With the study of a defect (r²SCAN, along one configuration coordinate), we obtain for N on O's site in moganite (SiO2) (C2/c) a Huang-Rhys factor of the defect of 12.3 and a room-temperature linewidth of the acceptor emission band of 0.857 eV.
With DFT-r2SCAN, we obtain for a neutral O vacancy in NaNb2O4(AsO4) (P21/c) a net magnetic moment of the vacancy supercell relative to the pristine supercell of 0.00 Bohr magnetons.
With DFT-r2SCAN, we obtain for orthorhombic Cd2PdSr (Cmcm) a G of 20 GPa and a Young's modulus of 53 GPa.
With DFT-r2SCAN, we obtain for cubic Na3SbSe4 (I-43m) a net spin moment of 0.0 Bohr magnetons per atom.
With DFT-r2SCAN, we obtain for CaFeSi (P4/nmm) a bulk elastic modulus of 63 GPa.
With DFT-r2SCAN, we obtain for orthorhombic Zn7Ni5Ho (Imm2) a calculated density of 8.76 g/cm^3, an energy above the convex hull of competing phases of 16 meV atom⁻¹ and a DOS(EF) of 0.44 per eV per atom.
Calculations on rhombohedral BiGdO3 (0001) (R-3) with DFT-r2SCAN yield a VBM depth below vacuum of 4.1 eV.
Calculations on tetragonal ordered CdTe0.5Se0.25S0.25 (I-4) with DFT-HSE06 yield a calculated band gap Eg of 1.5 eV.
Calculations on a carbon interstitial (C_i) in monoclinic perovskite ScBiO3 with the study of a defect (r²SCAN, against HSE06's band edges) yield a ΔHf of the defect at EF = E_VBM + Eg/2 in its most favorable growth limit of 1.96 eV and a ΔEf of the interstitial (EF at mid-gap, μ of the pure element) of 1.15 eV.
Calculations on Bi2In4Se9 (P21/m) with DD-RSH-CAM with spin-orbit coupling yield a calculated Eg^dir − Eg (DD-RSH-CAM) of 0.07 eV.
Calculations on cubic In7Ba6O16 (100) (I-43d) with DFT-r2SCAN (remark: on the BaO2 side of (100), C next to Ba and In, H to O) yield a r2SCAN energy of CH4 fragments coadsorbed on neighboring sites of -0.39 eV.
With DFT-r2SCAN, we obtain for orthorhombic SnAg2SrS4 (I222) a bulk elastic modulus of 42 GPa.
Calculations on the (110) surface of Zr6Ni16Ge7 (Fm-3m) with RPBE (remark: on the Zr2Ni8Ge3 side of (110)) yield a dissociative adsorption barrier of gas-phase CO2 (RPBE) of 0.00 eV.
Calculations on a neutral Zn vacancy in Zn2TeSe (I-42d) with r²SCAN+rVV10 yield a net magnetic moment of the vacancy supercell relative to the pristine supercell of 1.02 Bohr magnetons.
Calculations on orthorhombic Ga6Zr5Sc5 (111) (Amm2) with DFT-r2SCAN yield a surface energy σ of 1.7 J/m^2.
Calculations on double perovskite MoNiBa2O6 (111) with r²SCAN+U yield an adsorption energy of atomic hydrogen on a surface anion of -0.59 eV.
Calculations on the neutral cadmium vacancy (V_Cd) in tetragonal ordered Mg0.5Cd0.5GeAs2 (I-4) with r²SCAN+rVV10 yield a net magnetic moment of the vacancy supercell relative to the pristine supercell of 0.00 Bohr magnetons.
Calculations on tetragonal GaCu3S4 (I-42m) with DFT-HSE06 yield a calculated band gap Eg of 0.0 eV.
With HSE06, on the structure from r²SCAN+U, we obtain for wolframite-type MoMnO4 (P2/c) an ε_inf of 5.56.
Calculations on the (001) surface of Zr4SiC2 (Cmcm) with r²SCAN+rVV10 yield a surface energy σ of 2.3 J/m^2.
With DFT-HSE06, we obtain for hexagonal Ca3AsP2 (P-62m) a net spin moment of 0.0 Bohr magnetons per atom.
With HSE06+D3, we obtain for orthorhombic SnCu2BaSe4 (Ama2) a calculated smallest direct gap of 1.75 eV, a calculated band gap including spin-orbit coupling of 1.68 eV, a calculated density of 5.77 g/cm^3 and an energy above the convex hull of competing phases of 1 meV atom⁻¹. When it is measured, the band gap is 1.72 eV (orthorhombic), the band gap is 1.72 eV (powder) and the density is 5.555 g/cm³ (orthorhombic, calculated from X-ray cell).
Calculations on cubic ordered Mg0.75Hg0.25Te (P-43m) with r²SCAN+rVV10 yield a static dielectric constant for point-charge screening of 10.0.
Calculations on tetragonal TaHf5Ge4 (310) (P4/m) with DFT-r2SCAN yield an E_vac − EF of 4.0 eV.
With DFT-HSE06, we obtain for hexagonal SrP (P-62m) a calculated smallest direct gap of 1.84 eV and a calculated band gap including spin-orbit coupling of 1.12 eV.
Calculations on tetragonal AuTa8 (110) (I4/mmm) with DFT-r2SCAN yield a surface energy σ of 2.4 J/m^2.
With r²SCAN+U, we obtain for triclinic TiCu7Sr16O28 (P1) (remark: the magnetic order is undecided) a maximum magnetic moment on an individual atom of 0.62 Bohr magnetons, a μ_0M_s of 0.02 T and an energy change from FM to the most stable non-FM ordering of 0.0 meV per magnetic atom.
Calculations on MgCdZn2O4 (Pm) with DFT-r2SCAN yield a bulk elastic modulus of 129 GPa.
Calculations on orthorhombic Y3GeN (Cmcm) with DFT-r2SCAN yield a maximum magnetic moment on an individual atom of 0.11 Bohr magnetons, a μ_0M_s of 0.00 T and an absolute value of the spin polarization at EF of 0.00 %.
With the study of a defect (r²SCAN, against HSE06's band edges), we obtain for an oxygen interstitial (O_i) in tetragonal Ga2SiSe (I-42d) a ΔHf of the defect at EF = E_VBM + Eg/2 in its most favorable growth limit of 1.89 eV and a ΔEf of the interstitial (EF at mid-gap, μ of the pure element) of -2.65 eV.
Calculations on trigonal Ga2Co3Zr (P-3m1) with DFT-r2SCAN yield a G of 81 GPa and a Young's modulus of 206 GPa.
Calculations on hexagonal CuPdLa (11-21) (P-62m) with RPBE yield a DFT (RPBE) adsorption energy for H* of -0.354 eV.